Simulation summary

[DFT-r2SCAN] Cd-Zn compound Cd2Zn in Fm-3m: bulk modulus = 55 GPa
[DFT-r2SCAN] barium aluminum sulfide (BaAl4S7) in Pmn21: bulk modulus = 35 GPa
[DFT-r2SCAN] C40 TaSi2 in P6422: bulk modulus = 196 GPa [measured: bulk modulus 192.5 GPa (295 K, resonant ultrasound spectroscopy)]
[DFT-r2SCAN] rubidium lithium aluminum hydride (Rb2LiAlH6) in P-3m1: bulk modulus = 20 GPa
[DFT-r2SCAN] NaInSi2O6 pyroxene: bulk modulus = 110 GPa [measured: bulk modulus 109 GPa (single crystal, single-crystal X-ray diffraction in a diamond anvil cell to 7.83 GPa)]
[DFT-r2SCAN] ThB2C in R-3m: bulk modulus = 185 GPa
[DFT-r2SCAN] Sc-Fe-Ga compound Sc4Fe3Ga16 in P4/mmm: bulk modulus = 94 GPa
[r2SCAN+rVV10] (NH4)2Cu(C2O4)2 in P21/c: bulk modulus = 27 GPa
[r2SCAN+U] zinc vanadium oxide (Zn2VO4) in Imma: bulk modulus = 182 GPa
[DFT-r2SCAN] titanium vanadium carbide (TiV5C6) in C2/m: bulk modulus = 312 GPa
[DFT-r2SCAN] ThMoTe2O9 in C2/c: bulk modulus = 54 GPa
[DFT-r2SCAN] CaZrSi2O7 in C2: bulk modulus = 147 GPa
[DFT-r2SCAN] Ti4ZnGa5 in P4/m: bulk modulus = 121 GPa
[DFT-r2SCAN] NaSbSe2 in R-3m: bulk modulus = 40 GPa
[r2SCAN+rVV10] SiTeS in P21/c: bulk modulus = 14 GPa
[DFT-r2SCAN] LaAsTe in Pnma: bulk modulus = 61 GPa